Computed values

formula  symmetry  case  method  remark  computed band gap [eV]  lab value
cadmium indium aluminum sulfide (CdInAlS4)  -  two-dimensional (2D) nanosheet  HSE06@PBE  -  2.05  -
SbBiSeTe2  -  two-dimensional (2D) nanosheet, two monolayers stacked with a 180° twist, tellurium above tellurium  PBE+D3  -  0.59  -
BeFeNiSi  F-43m  -  DFT (LDA)  -  0.00  -
FeCoPdPtB4  No. 1  2:2 superlattice  DFT (LDA)  -  0.00  -
indium(II) sulfide (InS)  -  two-dimensional (2D) nanosheet  DFT-r2SCAN  -  2.37  -
MgZnSi2O6  Cm  1 + 1 superlattice  HSE06@PBE  -  4.95  -
tin zinc telluride (SnZnTe2)  -  two-dimensional (2D) nanosheet, bilayer, parallel stacking, Te above a hollow site  HSEsol  -  0.77  -
CoPdNi2Ge2Si2  No. 25  1:1 superlattice  rSCAN  -  0.00  -
SnSi2GeO8  No. 115  1:1 superlattice  HSE06@PBE  -  5.31  -
yttrium rhodium arsenide (YRhAs)  No. 109  -  DFT-PBEsol  -  0.00  -
intermetallic Ti4Ag2LiCu  No. 99  2:2 superlattice  r2SCAN+D3(BJ)  -  0.00  -
AlSbO3  No. 221  -  DFT-r2SCAN  -  1.46  -
silver aluminum indium telluride (Ag2AlInTe4)  No. 17  2:2 superlattice  HSE06@PBE  doubtful: differences from other cells or methods may come from unequal k-meshes, smearings or other settings  1.39  -
MoSTe  -  two-dimensional (2D) nanosheet, bilayer, parallel stacking, Te above a hollow site  PBE+D3(BJ)  doubtful: the gap is so narrow that the bands may be crossed or inverted  0.08  -
intermetallic SnPb  No. 123  1:1 superlattice  DFT (LDA)  -  0.00  -
silver titanium selenide (Ag4TiSe4)  No. 121  -  r2SCANh  -  2.04  -
ferroelectric LiTaO3  R3c  -  HSE06@PBE  -  5.66  band gap = 4.53 eV (powder, diffuse reflectance)
ZnAl2S4  -  sheet, two layers, turned 180°, S over S  DFT-r2SCAN  -  0.00  -
CoCu  P4/mmm  1 + 1 superlattice  LDA (VWN)  -  0.00  -
cadmium zinc selenide (Cd2ZnSe3)  No. 156  -  PBE+D3(BJ)  -  0.64  Cd2ZnSe3 (alloy, P63mc): band gap = 1.99 eV (295 K, photoluminescence)
zinc-blende GaAs  F-43m  -  B3PW91  -  1.53  band gap = 1.43 eV (sphalerite, at Γ)
zirconium disulphide (ZrS2)  -  two-dimensional (2D) nanosheet, bilayer, parallel stacking, S over S  HSEsol  -  1.73  -
intermetallic MnFe2Co  No. 47  -  vdW-DF-cx  -  0.00  -
Cs2Sn2IBr4Cl  P4/mmm  1 + 1 superlattice  DFT-PBEsol  -  0.26  -
BaSrZr2O6  P4/mmm  -  HSE06@PBE  -  5.14  -
CuAu-ordered Ga2SbAs  -  1:1 superlattice  B3LYP  doubtful: the run may have ended in a false, metastable or unconverged electronic or spin state  0.00  GaAs0.5Sb0.5 (alloy, F-43m): band gap = 0.81 eV
SnGe3Se2S2  No. 6  -  SCAN  -  0.90  -
Mg3Zn3SSe5  Cm  1 + 1 superlattice  HSE06@PBE  -  2.69  -
WS2  -  sheet, two layers, parallel, S over S  HSE06@PBE  -  2.21  -
gallium aluminum arsenide (GaAlAs2)  No. 160  -  DFT-PBEsol  -  0.67  -
PbSb2Te4  -  two-dimensional (2D) nanosheet  DFT-PBE  -  0.83  -
Si3H  -  two-dimensional (2D) nanosheet, bilayer, parallel stacking, H above a hollow site  rev-vdW-DF2  -  0.88  -